Calculated properties

formula & space group & case & theory & result & measured \\
\hline
TlAg$_{5}$S$_{4}$ & Cmc2$_{1}$, #36 & - & DFT-PBE & formation energy 0.0 eV per atom & - \\
Ba$_{4}$Mo$_{3}$O$_{13}$ & I-43m, #217 & - & DFT-PBE & volume 18 Å³ per atom & - \\
vacancy-ordered double perovskite Cs$_{2}$TeCl$_{6}$ & - & - & r2SCAN+rVV10 & volume 31 Å³ per atom & volume 31.69 Å³/atom (diffraction) \\
ScZrNiSi2 & C2/m & - & DFT-r2SCAN & calculated band gap 0.0 eV & - \\
cubic IrAgRb₂Cl₆ & Fm-3m, No. 225 & - & DD-r2SCANH with spin-orbit coupling & calculated band gap 3.0 eV & - \\
NiFe2OF6 & C2/c & - & r2SCAN+U & volume 11 Å³ per atom & - \\
SrNiO$_{2}$ & Cmcm, #63 & - & DFT-HSE06 & calculated least direct gap 3.12 eV; density 5.37 g/cm³ & - \\
CsRbSn$_{2}$Br$_{6}$ & Fm-3m, #225 & - & HSEsol & calculated least direct gap 0.62 eV; calculated band gap with spin-orbit coupling 0.24 eV; density 4.05 g/cm³; energy above competing phases 26 meV/atom & - \\
K2NiF4-type Sr$_{2}$VO$_{4}$ & - & double counting: following, kelvin: 600 & PBEsol+DMFT at 600 K, paramagnetic & paramagnet's gap by DMFT 0.0 eV; mass enhancement by DMFT 2.4; electronic heat capacity coefficient γ by DMFT, per formula unit 32.3 mJ/(mol K²); paramagnet's largest lasting local moment along one axis by DMFT 0.8 μB; largest instantaneous local moment along one axis by DMFT 1.56 μB & Sr2VO4 (I4/mmm): band gap 0.2 eV (film, optical conductivity) \\
elpasolite K$_{2}$NaCuF$_{6}$ & - & - & a test of r2SCAN's magnetic order (no splitting calculated) & mean altermagnetic splitting in HSE06 0.000 eV & - \\
Mo$_{2}$CrB$_{2}$ & P4/mbm, #127 & - & DFT-PBEsol & formation energy -0.5 eV per atom & - \\
FeF4 & Cmce & - & DFT-HSE06 & narrowing of the HSE06 gap on aligning the spins 1.56 eV; HSE06 gap with parallel spins 1.39 eV & - \\
wurtzite MgS & P6$_{3}$mc, #186 & - & the RPA on the volume (on PBEsol's orbitals) & volume by the RPA 22.44 Å³ per atom & MgS (Fm-3m): volume 17.61 Å³/atom (diffraction) \\
Li2NiH6 & Fm-3m & - & DFT-r2SCAN & density 2.02 g/cm³; energy above competing phases 6 meV/atom; cohesive energy 2.68 eV/atom & - \\
CsNaHg2S3 & Pmm2 & - & DFT-HSE06 & calculated band gap 1.6 eV & - \\
Rb$_{4}$Ni$_{3}$Cl$_{10}$ & I4/mmm, #139 & - & DFT-r2SCAN & net magnetic moment 0.0 μB per atom & - \\